Simulation summary

Ni2PdFe2Mn (Pmmm) | DFT-PBEsol (remark: not the ground state) | V/N: 11.7 Å³ per atom
Kr (krypton) (Im-3m) | r2SCAN+D3(BJ) | V/N: 45.8 Å³ per atom
CdTe (cadmium(II) telluride) (P-3m1) | rev-vdW-DF2 | V/N: 33.7 Å³ per atom; vs experimental value: CdTe (F-43m): volume = 34.01 Å³/atom (diffraction)
ScCd2LiTe4 (I-42m) | DFT-r2SCAN | V/N: 34.3 Å³ per atom
MnRu3Co2 (Amm2) | DFT-r2SCAN (remark: doubtful: a missing or small moment may come from starting with too little spin, or none) | V/N: 12.0 Å³ per atom
Mn2GeBr6 (C2/m) | rVV10 | V/N: 28.0 Å³ per atom
Nb3TaAs2P2 (Cm), +2.25% (001) biaxial strain | PET-OMat-S+D3(BJ) (machine-learned potential) | V/N: 16.8 Å³ per atom
full-Heusler Fe2TiGe (Fm-3m) | M06-SX | V/N: 11.7 Å³ per atom
Si6C5Sn (P3m1), at 1.5 GPa | r2SCAN+rVV10 | V/N: 12.5 Å³ per atom
HfAu4Hg (C2/m) | DFT-HSE06 | V/N: 18.8 Å³ per atom
PbPt6Cr (P4/mmm) | DFT-PBEsol | V/N: 15.7 Å³ per atom
Bi2InAu2 (P63/mmc) | MS-B86bl | V/N: 25.9 Å³ per atom
chalcopyrite copper thiogallate, -2.4% (110) biaxial strain | DFT (LDA) | V/N: 17.5 Å³ per atom; vs experimental value: unstrained CuGaS2 (I-42d): volume = 18.72 Å³/atom (diffraction)
Zn3Hg2Se2STe2 (P1), ordered, space group Cm, 46% unlike pairs | DFT-PBEsol | V/N: 26.2 Å³ per atom
Y2Mn2Ga2B (C2/m), +0.5% biaxial strain in the (100) plane | DFT-PBEsol | V/N: 16.3 Å³ per atom
In8Al2P8BiSb (Pm), -1% biaxial strain in the (010) plane | DFT-r2SCAN | V/N: 26.3 Å³ per atom